Calculated properties

At the DFT-r2SCAN level, TaRb<sub>2</sub>FrO<sub>4</sub> in I-42m shows a volume of 23.9 Å³/atom.

According to HSE06+D3, ZrTiBr8 in P2 has a volume of 33.0 Å³/atom.

At the vdW-DF2 level, B1 InN shows a volume of 14.1 Å³/atom. In the lab, InN (P63mc) shows a volume of 15.39 Å³/atom (diffraction).

At the MS-PBEl level, RbBrF in I4/mmm shows a volume of 29.5 Å³/atom.

At the DFT-PBEsol level, NiZrSi in C2/m shows a volume of 14.7 Å³/atom.

At the r2SCAN+SOC level, ZnIrCu<sub>2</sub> in P4/mmm shows a volume of 12.6 Å³/atom.

At the DFT-PBEsol level, HfPt3B in Pm-3m shows a volume of 15.0 Å³/atom.

According to PET-OMat-S (machine-learned potential), Hg<sub>3</sub>PbSe<sub>2</sub>Te<sub>2</sub> in Cm has a volume of 34.2 Å³/atom.

According to DFT-HSE06, Li4SrAs2 in R-3m has a volume of 19.0 Å³/atom.

At the HSEsol level, KTaO3 in Pm-3m shows a volume of 12.4 Å³/atom. Experimentally, it has a volume of 12.69 Å³/atom (298 K, diffraction).

According to rMS-RPBEl, InCuIrHf in F-43m has a volume of 16.6 Å³/atom.

At the TPSS level, Al3BN2P2 in P-4m2 (+1.6% biaxial strain in the (001) plane) shows a volume of 13.2 Å³/atom.

According to rVV10, YFI<sub>2</sub> in P6<sub>3</sub>/mmc (under biaxial strain of +3% in the (11-20) plane) has a volume of 29.6 Å³/atom.

At the r2SCAN+rVV10 level, WMoS3Te in P3m1 shows a volume of 19.7 Å³/atom.

According to PET-MAD-S 1.6 (machine-learned potential), Pt<sub>5</sub>Ta in Cmmm has a volume of 15.6 Å³/atom.

According to r2SCAN-L, Cu<sub>3</sub>Pt in Pm-3m has a volume of 12.8 Å³/atom.

At the PET-OMAD-S (machine-learned potential) level, Cd2BaP2 in I4/mmm shows a volume of 23.7 Å³/atom.

According to DFT-PBEsol, Fe<sub>2</sub>YMg<sub>2</sub> in I4/mmm has a volume of 18.6 Å³/atom.

According to MACE-MPA-0 (machine-learned potential), GaCu<sub>2</sub>Ba in C2/m has a volume of 23.2 Å³/atom.

At the HSEsol level, ordered Hf<sub>0.5</sub>Zr<sub>0.5</sub>Co<sub>2</sub> in F-43m shows a volume of 12.8 Å³/atom.

At the DFT (LDA) level, NaGaGeO4 in I-4 shows a volume of 13.5 Å³/atom.

According to DFT-PBEsol, NbLaBa<sub>2</sub>O<sub>6</sub> in R-3 has a volume of 15.8 Å³/atom. In the lab, NbLaBa2O6 (C2/m) shows a volume of 16.10 Å³/atom (diffraction).

According to PET-OMat-S (machine-learned potential), GaB<sub>3</sub>As<sub>3</sub>Sb in Cm has a volume of 17.3 Å³/atom.

At the N12 level, SnSc<sub>3</sub>Te<sub>2</sub> in Immm shows a volume of 24.0 Å³/atom.